DFT results

Within DFT-r2SCAN, K2SbF5 (potassium pentafluoroantimonate) (No. 63) is found to have an atomic volume of 16.9 Å^3/atom. Experiment gives K2SbF5 (Cmcm) a volume of 17.45 Å³/atom (diffraction).

Within DFT-PBE, barium lanthanum gold germanide (BaLa2Au3Ge3) (No. 187) is found to have an atomic volume of 25.7 Å^3/atom.